Calculated properties

[DFT-PBE] C2Hf2NNb2P in I4/mmm, tetragonal, O on the N site, 1/4 substitution: DOS near E_F (about ±0.4 eV) = 0.397 states/eV per atom
[DFT (LDA)] As2P2Zn4Zr in P4/mmm, tetragonal, Ge on the As site (8-fold site), 12.5% Ge doping: DOS near E_F (about ±0.4 eV) = 0.189 states/eV per atom
[DFT-PBEsol] N3NbTaV in P-6, hexagonal, S on the N site, 16.7% S doping: DOS near E_F (about ±0.4 eV) = 0.400 states/eV per atom
[AM05] ordered W0.25Mo0.75N in Fmm2, orthorhombic: DOS near E_F (about ±0.4 eV) = 0.527 states/eV per atom
[DFT-r2SCAN] Ti2NbAl9 in C2/m, neutral Al vacancy (site 5 of 5), 36-atom cell: DOS near E_F (about ±0.4 eV) = 0.411 states/eV per atom
[revPBE] Ag2LaLi in P4/mmm, tetragonal: DOS near E_F (about ±0.4 eV) = 0.609 states/eV per atom
[revTPSS] GeSi3TaW in P4mm, tetragonal: DOS near E_F (about ±0.4 eV) = 0.234 states/eV per atom
[DFT-PBEsol] RuSiW in P31m, trigonal (remark: doubtful: the average over energy may be far from the value at the Fermi level itself, and can even change the other way): DOS near E_F (about ±0.4 eV) = 0.834 states/eV per atom
[DFT-PBE] ordered Ta0.75Nb0.25C in Cmmm, orthorhombic: DOS near E_F (about ±0.4 eV) = 0.326 states/eV per atom
[LDA+SOC] TaMoS3Se in P3m1 (remark: doubtful): DOS near E_F (about ±0.4 eV) = 0.342 states/eV per atom
[DFT-PBE] Ti3NbAl2C2 in P3m1, Cl substituting for C (next to 6 Ti), 1 in 8: DOS near E_F (about ±0.4 eV) = 0.425 states/eV per atom
[r²SCAN+rVV10] MgCu2-type Al2Ca: DOS near E_F (about ±0.4 eV) = 0.465 states/eV per atom
[DFT-PBE] Al6NiPt3 in P3m1, trigonal, Hg on the Al site (site 1 of 6), 4.17% Hg doping: DOS near E_F (about ±0.4 eV) = 0.224 states/eV per atom
[DFT-r2SCAN] MoN in P3m1, trigonal, neutral interstitial O atom, 36-site supercell: DOS near E_F (about ±0.4 eV) = 0.503 states/eV per atom
[DFT-PBE] MgO2Pt in R-3m, rhombohedral, neutral Pt on the Mg site, 28-site supercell: DOS near E_F (about ±0.4 eV) = 0.629 states/eV per atom
[DFT-PBEsol] ordered Si6Sn0.5Ge0.5C5 in Amm2, orthorhombic: DOS near E_F (about ±0.4 eV) = 0.073 states/eV per atom, mixing enthalpy with respect to Pmm2 Si6C5Ge and Pmm2 Si6C5Sn = 3.223 meV per atom
[DFT-PBE] Heusler Co2GeMn, Ni on the Co site, 6.25% Ni doping: DOS near E_F (about ±0.4 eV) = 0.415 states/eV per atom, total spin magnetic moment of the cell = 41 μB, largest atomic spin magnetic moment = 3.145 μB
[r²SCAN+rVV10] ordered Zr0.5Ti0.5N in P4/mmm, tetragonal: DOS near E_F (about ±0.4 eV) = 0.418 states/eV per atom
[DFT-PBE] B2 RuAl in Pm-3m, neutral N interstitial, 32-atom cell: DOS near E_F (about ±0.4 eV) = 0.673 states/eV per atom
[vdW-DF-cx] bct Sn in I4/mmm, tetragonal, substitutional Pb, 3.12% Pb doping: DOS near E_F (about ±0.4 eV) = 0.566 states/eV per atom
[DFT-r2SCAN] ordered In0.5Ga0.5Sb in Cm, monoclinic, Al on the Ga site (6-fold site), 1/8 substitution: DOS near E_F (about ±0.4 eV) = 0.363 states/eV per atom
[PBE+D3(BJ)] MoNbS3Se in P3m1, trigonal, Bi on the Se site, 1/4 substitution: DOS near E_F (about ±0.4 eV) = 0.283 states/eV per atom
[DFT-PBEsol] B6Fe3Ni20 in Fm-3m, cubic (remark: doubtful: the average over energy may be far from the value at the Fermi level itself, and can even change the other way): DOS near E_F (about ±0.4 eV) = 0.788 states/eV per atom, spin polarization near the Fermi level = -25.99 %
[GFN1-xTB (tight binding)] NbS4Ti in Cmmm, orthorhombic, P on the S site (next to 2 Nb and 1 Ti), 1/16 substitution: DOS near E_F (about ±0.4 eV) = 0.874 states/eV per atom
[DFT-PBEsol] NiSi2Ti in P4/mmm, tetragonal, Ta on the Ti site, 1/8 substitution: DOS near E_F (about ±0.4 eV) = 0.504 states/eV per atom
[DFT-PBEsol] CGe3Si3Sn in R3m, rhombohedral, neutral Si on the C site, 32-site supercell: DOS near E_F (about ±0.4 eV) = 0.051 states/eV per atom
[DFT (LDA)] ZrCuSiAs in P4/nmm, neutral As vacancy, 32-atom cell: DOS near E_F (about ±0.4 eV) = 0.234 states/eV per atom
[revTPSS] Al5CuMoTa in P4/mmm, tetragonal: DOS near E_F (about ±0.4 eV) = 0.360 states/eV per atom
[DFT-r2SCAN] KMnP in P4/nmm, under -1.5% of biaxial strain in the (001) plane (remark: not the ground state): DOS near E_F (about ±0.4 eV) = 0.587 states/eV per atom, spin polarization near the Fermi level = -20.96 %, largest atomic spin magnetic moment = 2.261 μB [experiment: unstrained KMnP (P4/nmm): ordered moment = 3.96 μB (powder, for Mn, 12 K, neutron diffraction)]
[DFT (LDA)] PtSSe3Sn in P3m1, trigonal, P on the Se site (site 1 of 3), 1/12 substitution: DOS near E_F (about ±0.4 eV) = 0.235 states/eV per atom
[DFT-r2SCAN] Al3Cu in C2/m, monoclinic: DOS near E_F (about ±0.4 eV) = 0.320 states/eV per atom
[DFT-PBE] Hf2TiCN2 in P3m1, Zr substituting for Hf (site 3 of 4), 25% Zr: DOS near E_F (about ±0.4 eV) = 0.309 states/eV per atom